DFT results

PET-OMAD-S (machine-learned potential) run on In6N5As (space group P31m), -0.8% strain applied along the [11-20] axis finished: volume per atom = 17.1 Å³ per atom
SevenNet-0 (machine-learned potential) run on Hf4Cr3C2N5 (space group R3m) finished: volume per atom = 10.6 Å³ per atom
r²SCAN run on corundum-type Mg4Ta2O9 finished: volume per atom = 10.7 Å³ per atom [observed: volume 10.82 Å³/atom (diffraction)]
GGA-PBEsol run on iron iridium silicide (Fe3Ir4Si) (space group I4/mmm) finished: volume per atom = 12.9 Å³ per atom
r²SCAN run on Pb3SeTe2 (space group P-3m1) finished: volume per atom = 33.0 Å³ per atom
MACE-MPA-0 (machine-learned potential) run on Sc-Zn-Sn-Pb compound Sc6Zn6SnPb2 (space group C2/m), under 6 GPa pressure finished: volume per atom = 18.5 Å³ per atom
mBEEF run on beryllium cadmium zinc selenide (BeCdZnSe3) (space group Imm2), -1.2% strain applied along the [010] axis finished: volume per atom = 22.6 Å³ per atom
HSE run on Pt3Au2Ga2 (space group R-3m) finished: volume per atom = 16.5 Å³ per atom